Simulation summary

According to PBEsol, TiO2 (space group P3121) (remark: without LO-TO splitting) has a maximum zone-center phonon frequency (no LO-TO splitting) of 975 cm^-1. In experiments on TiO2 (rutile, P42/mnm), the highest zone-centre phonon is 826 cm⁻¹ (Raman).
At the PBE level, orthorhombic Ag$_2$InSn (space group Cmmm, no. 65) (remark: without LO-TO splitting) shows a maximum zone-center phonon frequency (no LO-TO splitting) of 148 cm^-1.
According to MACE-MPA-0 (machine-learned potential), tetragonal La$_2$CoZrO$_6$ (space group P4/mmm, no. 123) (remark: without LO-TO splitting) has a maximum zone-center phonon frequency (no LO-TO splitting) of 672 cm^-1.
At the SevenNet-l3i5 (machine-learned potential) level, tetragonal ordered PbZr$_{0.5}$Ti$_{0.5}$O$_3$ (space group P4/mmm, no. 123) (remark: without LO-TO splitting) shows a maximum zone-center phonon frequency (no LO-TO splitting) of 764 cm^-1.